Computed values

hcp lanthanum metal (space group P6$_{3}$/mmc), +1.2% uniaxial strain along [11-20]; PBEsol; V/N: 34.7 Å³ per atom; vs experimental value: unstrained La (Fm-3m): volume = 37.30 Å³/atom (diffraction)
Cd$_{2}$SeTe (space group R3m); PBEsol; V/N: 30.9 Å³ per atom
cubic perovskite MoBaO$_{3}$ (space group Pm$\bar{3}$m), at 15 GPa; r²SCAN; V/N: 12.3 Å³ per atom
Ni$_{2}$PtFe (space group Pmmm); EAM (force field); V/N: 11.5 Å³ per atom
Al$_{4}$In$_{3}$P$_{3}$As$_{4}$ (space group R3m), at 3 GPa; PBE+D3(BJ); V/N: 23.3 Å³ per atom
VTiHf$_{2}$O$_{8}$ (space group P2); r²SCAN; V/N: 12.5 Å³ per atom
Pb2SSe (space group P4/nmm); LDA; V/N: 26.1 Å³ per atom
Al$_{2}$In$_{4}$As$_{3}$Sb$_{3}$ (space group P3m1), +0.8% uniaxial strain along [11-20]; PET-OMat-S (machine-learned potential); V/N: 31.0 Å³ per atom
CuCo (space group C2/m); PBE; V/N: 11.5 Å³ per atom
Al$_{2}$Ru$_{4}$NbTi (space group P4/mmm), -2% biaxial strain in the (001) plane; r²SCAN; V/N: 13.9 Å³ per atom
ZnSiO$_{3}$ (zinc metasilicate) (space group Ibam), +2.4% uniaxial strain along [001]; PBE; V/N: 14.4 Å³ per atom; vs experimental value: unstrained ZnSiO3 (C2/c): volume = 11.05 Å³/atom (diffraction)
β-quartz silicon(IV) oxide, +2% biaxial strain in the (10-10) plane; non-SCC DFTB (tight binding); V/N: 13.2 Å³ per atom; vs experimental value: unstrained SiO2 (P6222): volume = 13.23 Å³/atom (diffraction)
TiNbPb$_{2}$O$_{6}$ (space group P4/mmm), +3.6% biaxial strain in the (110) plane; PBEsol; V/N: 13.2 Å³ per atom
Cr2FeRuN (space group P4/mmm), at 4.5 GPa; r²SCAN; V/N: 10.4 Å³ per atom
SnPbSr$_{2}$O$_{6}$ (space group I4/m), at 6 GPa; PBE; V/N: 13.9 Å³ per atom
Na3CuO3 (space group P42/mnm), +1.5% biaxial strain in the (110) plane; PBEsol; V/N: 13.6 Å³ per atom; vs experimental value: unstrained Na3CuO3 (Cmce): volume = 12.85 Å³/atom (diffraction)